- Ce1 Na8 O12 Zr3 in C2, #5, gap: HSE06, wavelength: 589, thickness: 500: r2SCAN calculated Kane parameter Ep for the transition across the lowest direct bandgap 0.00 eV
- BiOF in R3: r2SCAN ρ 6.13 g cm⁻³, formation energy with respect to competing phases 208 meV per atom, cohesive energy of the solid 3.74 eV/atom [measured: BiOF (zavaritskite, P4/nmm): density = 9.21 g/cm³ (from X-ray cell)]
- MnPt2AsF3 in P-1: r²SCAN+rVV10 ρ 8.56 g cm⁻³, formation energy with respect to competing phases 76 meV per atom, cohesive energy of the solid 4.76 eV/atom, N(EF) 0.23 per eV per atom
- Co2 O6 Sr3 in Ccce, #68: r²SCAN+U maximum local moment m_max 2.75 μB, spontaneous magnetization 0.00 T, energy of the lowest non-ferromagnetic order relative to the ferromagnetic state -178 meV per magnetic atom [measured: Co2 O6 Sr3 (R-3c): saturation moment per atom = 0.4091 μB (powder, in a saturating field, SQUID magnetometry)]